orthorhombic Zr3Co3Zn2Hg [Amm2, no. 38], (001) in-plane biaxial strain of -1.5% by PBEsol → volume 15.3 Å³ per atom
thortveitite-type In2Ge2O7 [C2/m, no. 12] by r2SCAN → volume 13.0 Å³ per atom; vs observed: volume 12.73 Å³/atom (300 K, diffraction)
AgCuGa2Te3Se [Pc] by r²SCAN0 → calculated band gap 1.19 eV
monoclinic CuAsSe4 [C2/m, no. 12] by PBEsol → volume 19.3 Å³ per atom
MgB2Se4 [I4/m] by PBEsol → elastic Debye temperature 276.1 K
monoclinic Sn4Si9C [Cm, no. 8], +1.6% [001] uniaxial strain by r2SCAN → longest distance from C to its first shell of neighbours 2.176 Å, mean transverse strain -0.298 %
orthorhombic V3GaC [Cmcm, no. 63] by PBEsol → formation energy -0.46 eV per atom
rhombohedral CaIn2GeO6 [R3, no. 146], ordered, space group R3, 60% unlike pairs by MACE-MPA-0 (machine-learned potential) → shear modulus (Hill average) 55.03 GPa, Young's modulus (Hill average) 138.7 GPa, highest zone-centre vibration of the computed cell 638.0 cm⁻¹, energy relative to the R-3 order with 40% unlike pairs 40.22 meV/atom, Poisson's ratio (Hill average) 0.260, longitudinal speed of sound in a polycrystal 5.564 km/s
monoclinic ordered RuSi0.5Ge0.5 [P21, no. 4] by r2SCAN → formation energy -0.45 eV per atom
orthorhombic ordered Sn0.2Ge0.2Si0.6 [Imm2, no. 44] by vdW-DF2 → hole mass (harmonic mean over directions) 0.132 m_e
trigonal ordered CoSe0.5S0.5 [P-3m1, no. 164] by PBEsol → formation energy -0.28 eV per atom
orthorhombic MoPt2 [Immm, no. 71], 4 GPa by revTPSS → density of states within about 0.2 eV of the Fermi level 0.599 states/eV per atom, mean Fermi velocity 5.439 10⁵ m/s
orthorhombic Pb3SnS4 [Pmn21, no. 31] by HSE06 → calculated band gap 0.82 eV
tetragonal RuPt2Ni2Al5 [P4mm, no. 99] by PBEsol+SOC → density of states within about 0.2 eV of the Fermi level 0.383 states/eV per atom
tetragonal V2MoNi [P4/mmm, no. 123], 3 GPa by LDA (remark: doubtful) → mean Fermi velocity 2.442 10⁵ m/s
trigonal RbKNaSb [P-3m1, no. 164] by HSE06 → lattice constant a 5.674 Å, lattice constant c 11.40 Å, density 2.813 g/cm³, mean distance to the nearest neighbour 3.492 Å, shortest distance from Na to another atom 3.276 Å
tetragonal Sc5MnPd4 [P4/mmm, no. 123], FM ordering by r2SCAN (remark: doubtful) → largest spin moment on one atom 3.881 μB
tetragonal NiAu2 [I4/mmm, no. 139] by LDA → reflectance at 589 nm 60.56 %, refractive index at 589 nm 2.409, extinction coefficient at 589 nm 3.579, refractive index at 193 nm 1.407, extinction coefficient at 193 nm 1.723
monoclinic ZrSeTe [P2/m, no. 10] by r²SCAN+D3(BJ) → density 5.806 g/cm³, mean distance to the nearest neighbour 2.763 Å
monoclinic CsRbOsO4 [C2, no. 5] by TM → electron effective mass 3.13 electron masses
hexagonal Co2Si [P63/mmc, no. 194] by r2SCAN → volume 10.3 Å³ per atom; vs observed: Co2Si (Pnma): volume 10.89 Å³/atom (diffraction)
TiMo2Mn [F-43m] by vdW-DF-C09 → volume 14.1 Å³ per atom
PbAg2GeO4 [I222], at 4 GPa by r2SCAN → volume 14.3 Å³ per atom
MgCdSn4O6 [Pm] by rev-vdW-DF2 → electron effective mass 0.76 electron masses